Computed values

Crystal & Symmetry & Case & Functional & V/N [Å3/atom] & experiment \\
\hline
In3AlSbPAs2 & Cm & - & DFT (r2SCAN) & 27.8 & - \\
zinc-blende CdS & - & +1% biaxial strain parallel to (111) & PET-MAD-S 1.6 (machine-learned potential) & 25.6 & unstrained CdS (F-43m): volume 24.81 Å³/atom (diffraction) \\
Al4InP3Se3 & Pmm2 & - & r2SCAN+D3(BJ)-ATM & 23.3 & - \\
Ga3AlPAs3 & P3m1 & - & AM05 & 22.1 & - \\
Cu3Ni3Sn2 & Fmmm & - & hybrid DFT (HSE06) & 13.3 & - \\
Lu2C3N6 & R-3c & - & r2SCAN+SOC & 15.2 & volume 15.13 Å³/atom (293 K, diffraction) \\
AgAl4 & P-6m2 & - & DFT-PBEsol & 16.3 & - \\
AsSeCl & P21/m & - & DFT (LDA) & 22.9 & - \\
CsScCdBr6 & P312 & - & hybrid DFT (HSE06) & 39.7 & - \\
Cs2LaAgI6 & P-3m1 & - & r2SCAN+D4 & 44.9 & - \\
SiGe & P3m1 & - & GFN1-xTB (tight binding) & 23.1 & - \\
Sr2CdAsSb & Cmc21 & +1.5% biaxial strain parallel to (010) & DFT-PBEsol & 30.9 & - \\